First-principles data

## tetragonal MgLa3Ce3Sn (P-4m2)
PBEsol+SOC results
largest local magnetic moment (spin contribution): 0.715 μB
maximum absolute m_orb over all atomic sites: 0.380 μB

## FeRhNi6 (P-6m2), neutral Rh-on-Ni antisite (site 2 of 2), 24-atom cell
HSE06 hybrid DFT results
largest local magnetic moment (spin contribution): 3.473 μB

## NaBa3RuO6 (R-3c), Fe substituting for Ru, 1 in 4
r2SCAN meta-GGA results
remark: not the ground state; doubtful: two programs disagree under PBEsol
largest local magnetic moment (spin contribution): 2.572 μB

## rhombohedral Sr4HgSn2 (R-3m), Bi at the Sn position (Bi_Sn), site fraction 1/8
MS1 results
largest local magnetic moment (spin contribution): 0.021 μB

## rhombohedral InNiO3(11-20) surface (R3c), 7.8 Å thin film
DFT (PBEsol) results
largest local magnetic moment (spin contribution): 0.879 μB

## tetragonal K2MnCl4Br2(101) surface (I4/mmm), 22.6 Å thin film
r²SCAN+rVV10 results
largest local magnetic moment (spin contribution): 3.067 μB

## orthorhombic ordered PbS0.25Se0.75 (Pmm2), neutral vacant Pb site (Va_Pb) (site 1 of 3), 32 atoms/cell
r2SCAN meta-GGA results
largest local magnetic moment (spin contribution): 0.000 μB

## orthorhombic YScO3 (yttrium scandate) (Pnma), Re at the Sc position (Re_Sc), site fraction 1/8
DFT (PBEsol) results
remark: doubtful: two programs disagree under PBEsol
largest local magnetic moment (spin contribution): 1.106 μB

## monoclinic Cu2CoSiO5 (C2/m)
vdW-DF2 results
largest local magnetic moment (spin contribution): 2.561 μB

## tetragonal Sr8AuAs5 (I-4), La at the Sr position (La_Sr) (site 2 of 2), site fraction 1/16
HSE06 hybrid DFT results
remark: doubtful: the result may have an error that comes from the set-up or the analysis
largest local magnetic moment (spin contribution): 0.107 μB

## orthorhombic UPO4Cl(001) surface (Cmcm), 3.5 Å thin film
HSE06 hybrid DFT results
largest local magnetic moment (spin contribution): 1.726 μB

## cubic Cs2NaCrF6 (Fm-3m)
r²SCAN+rVV10 results
largest local magnetic moment (spin contribution): 2.555 μB

## Li2UBr6 (C2/m)
HISS results
largest local magnetic moment (spin contribution): 1.918 μB

## SrNiF4, slab model of the (010) surface, approximately 7 Å thick, indexed in the unit cell of the ordered structure
BEEF-vdW results
remark: not the ground state
largest local magnetic moment (spin contribution): 1.698 μB

## Co2Se3 (cobalt(III) selenide), slab model of the (0001) surface, thickness ≈ 10 Å, Fe substituted for the outermost Co
OFR2 results
remark: doubtful: a label or description may not fit the structure that was computed
largest local magnetic moment (spin contribution): 1.237 μB

## RbMnSe2 (I-4m2)
HSE06 hybrid DFT results
largest local magnetic moment (spin contribution): 4.184 μB

## monoclinic HfZr2Cr2N5(100) surface (C2/m), 10.4 Å thin film
r2SCAN meta-GGA results
remark: doubtful: the result may have an error that comes from the set-up or the analysis
largest local magnetic moment (spin contribution): 3.105 μB

## tetragonal Rb3NiO2 (P42/mnm)
BEEF-vdW results
largest local magnetic moment (spin contribution): 0.772 μB

## wolframite-type nickel molybdate
PBEsol+U results
remark: not the ground state
largest local magnetic moment (spin contribution): 1.675 μB
lab value: NiMoO4 (C2/m): ordered moment 1.45 μB (for Ni, 1.5 K, neutron powder diffraction)

## tetragonal Ba2UMnS5O (I4mm)
r2SCAN meta-GGA results
largest local magnetic moment (spin contribution): 4.276 μB

## orthorhombic Sc2IrBiO8 (Cmmm)
TM results
remark: not the ground state
largest local magnetic moment (spin contribution): 1.107 μB

## tetragonal Co4PtNi4(110) surface (I4/mmm), 10.6 Å thin film
r2SCAN meta-GGA results
largest local magnetic moment (spin contribution): 2.162 μB

## monoclinic Li2MnTeO6 (C2)
MS1 results
largest local magnetic moment (spin contribution): 2.718 μB

## rhombohedral SrMnF6(11-20) surface (R-3m), 10.7 Å thin film
r²SCAN+rVV10 results
largest local magnetic moment (spin contribution): 2.556 μB